First-principles data

With DFT (PBEsol), we obtain for a neutral vacant selenium site (Va_Se) (3-fold site) in a sheet of Sb2Se3 (simulation box of 35 atoms) a computed widest band gap in the vicinity of the Fermi level of 0.363 eV and a computed energy of the lowest unoccupied state relative to the highest occupied state of 0.363 eV.
With PET-MAD-S 1.6 (machine-learned potential), we obtain for a neutral F interstitial in rock-salt PbSe (Fm-3m) (32-atom cell, Se-rich) a formation energy of -2.8 eV.
Calculations on orthorhombic ordered Pt3Li3ZnSn0.5Ge0.5 (Fmm2, no. 42) with DFT (PBE) (remark: doubtful: it includes the strain energy of another functional's geometry) yield a mixing energy relative to Pt3Li3ZnSn and Pt3Li3ZnGe in the Pmm2 structure of 0.605 meV/atom.
With PBE+SOC, we obtain for neutral antisite phosphorus on the arsenic sublattice (P_As) (next to 1 Al and 3 Ga) in rhombohedral ordered Ga0.75Al0.25P0.25As0.75 (R3m, no. 160) (simulation box of 32 atoms) a computed widest band gap in the vicinity of the Fermi level of 0.951 eV and a computed energy of the lowest unoccupied state relative to the highest occupied state of 0.951 eV.
When SrCu2Ga (R-3m) is measured, the volume is 20.96 Å³/atom (diffraction). Calculations on rhombohedral SrCu2Ga (R-3m, no. 166) with DFT (PBEsol) yield a volume per atom of 20 Å^3/atom.
Calculations on the (11-20) surface of GaAl2P3 (P3m1) (3.9 Å film) with DFT (PBEsol) yield a surface energy per unit area of 0.8 J m⁻².
With PET-OMAD-S (machine-learned potential), we obtain for the D022 NbAl3(100) surface (I4/mmm, no. 139) (5.7 Å thick film) a surface energy per unit area of 2.1 J m⁻².
With PBE+D3(BJ), we obtain for monoclinic HfTaS2Se2 (P2/m, no. 10) an electronic DOS in a window of about ±0.2 eV centered on the Fermi energy of 0.339 states/eV per atom.
With DFT (PBE), we obtain for the orthorhombic Si3Ge2Sn(010) surface (Imm2, no. 44) (film thickness: 8.1 Å, termination: H) an electron affinity χ of 3.3 eV.
Measurements on Pt (fcc, Fm-3m) find a work function of 5.32 eV. Calculations on the Pt(001) surface (9.9 Å thick film) with DFT (PBE) yield a work function Φ of 5.7 eV.
Calculations on tetragonal ordered ZnSi0.5Ge0.5As2 (I-4, no. 82) with DFT (PBEsol) yield a formation enthalpy of -0.2 eV atom⁻¹.
With HSE06@PBE, we obtain for the trigonal ordered Mg0.5Cd0.5S(11-20) surface (P3m1, no. 156) (6.1 Å thick film) an IP of 6.9 eV.
With r2SCAN meta-GGA, we obtain for monoclinic Hf4Zr2CN5 (Cm, no. 8) a formation enthalpy of -1.9 eV atom⁻¹.
Calculations on a neutral Cl vacancy in rock-salt AgCl (Fm-3m) (32-atom cell, Ag-rich) with r2SCAN meta-GGA (remark: doubtful: it includes the strain energy of another functional's geometry) yield a formation energy of 1.2 eV.
With SCAN, we obtain for orthorhombic Ga4Sc3AlP8 (Fmm2, no. 42) an electron effective mass of 0.67 m_0.
With r2SCAN meta-GGA, we obtain for a neutral vacant oxygen site (Va_O) (3-fold site) in orthorhombic ordered Ba0.5Ca0.5TiO3 (Amm2, no. 38) (30-atom cell, μi = μi(pure element)) a formation energy of 5.4 eV.
Calculations on a 2D form of monoclinic WSSe (Pm, no. 6) (1L nanosheet) with PBE0@PBE (remark: doubtful) yield an IP of 5.6 eV.
Calculations on rhombohedral Ca2MgP2O8 (R-3m, no. 166) with DFT (PBEsol) yield a C44 of 7.44 GPa, an ω_max(Γ) of the simulation cell of 1149 cm-1 and a νH of 0.400.
Calculations on orthorhombic MnCoAs (Pmm2, no. 25) with DFT-LDA (remark: doubtful: it includes the strain energy of another functional's geometry) yield a formation enthalpy of -0.1 eV atom⁻¹.
When AlP (phase not stated) is measured, the band gap is 2.45 eV (approximate). With HSE06@PBE, we obtain for wurtzite AlP (P63mc, no. 186) a computed band gap of 2.7 eV.
Calculations on the B31 RhGe(001) surface (6.5 Å thick film) with rev-vdW-DF2 (remark: doubtful) yield an electronic DOS in a window of about ±0.2 eV centered on the Fermi energy of 0.291 states/eV per atom.
Calculations on the rhombohedral ordered Sc0.5Al0.5N(10-10) surface (R-3m, no. 166) (4.3 Å thick film) with DFT-LDA yield an electron affinity χ of 3.6 eV.
With PBE+D3, we obtain for a neutral vacant oxygen site (Va_O) (next to 1 Si) in tetragonal ordered Zn2Ge0.5Si0.5O4 (I-4, no. 82) (42-atom cell, μi = μi(pure element)) (remark: doubtful: it includes the strain energy of another functional's geometry) a formation energy of 5.0 eV.
With BLYP, we obtain for a zinc atom occupying a tin lattice site (Zn_Sn) in yuanjiangite (AuSn) (substituted fraction x = 1/16) an electronic DOS in a window of about ±0.4 eV centered on the Fermi energy of 0.342 states/eV per atom.
With DFT (PBE), we obtain for cubic AuBe (P213, no. 198) an electronic DOS in a window of about ±0.2 eV centered on the Fermi energy of 0.223 states/eV per atom.
Calculations on neutral antisite molybdenum on the aluminum sublattice (Mo_Al) in cubic Mo6AlSi (Pm-3, no. 200) (simulation box of 32 atoms) with WC yield an electronic DOS in a window of about ±0.4 eV centered on the Fermi energy of 0.581 states/eV per atom.
Calculations on the tetragonal CaPd2As2(100) surface (I4/mmm, no. 139) (4.4 Å thick film) with DFT (PBE) yield an avg. NN distance rNN of 2.547 Å, a film thickness (nucleus to nucleus) of 2.621 Å and a shortest nearest-neighbor distance of 2.468 Å.
With DFT (PBE), we obtain for orthorhombic Pb2CdAs2 (Cmc21, no. 36) a volume per atom of 29 Å^3/atom.
In the lab, bulk Bi2Se3 (tetradymite, R-3m) shows a band gap of 0.27 eV (298 K). Calculations on the orthorhombic Bi2Se3(100) surface (17.5 Å thick film) with optB86b-vdW yield a computed band gap of 0.9 eV.
In experiments on NaI (Fm-3m), the band gap is 5.9 eV (rock salt, mostly low-temperature values). Calculations on cubic NaI (Fm-3m, no. 225) with r2SCAN meta-GGA yield a computed minimum direct band gap of 4.477 eV.
With r2SCAN+rVV10, we obtain for neutral interstitial hydrogen (H_i) in trigonal ordered SnSSe0.5Te0.5 (P3m1, no. 156) (simulation box of 36 atoms) an electronic DOS in a window of about ±0.4 eV centered on the Fermi energy of 0.220 states/eV per atom.
Calculations on neutral interstitial oxygen (O_i) in triclinic ordered CdSe0.5Te0.5 (P1, no. 1) (24-atom cell, μi = μi(pure element)) with MACE-MPA-0 (machine-learned potential) yield a formation energy of -0.3 eV.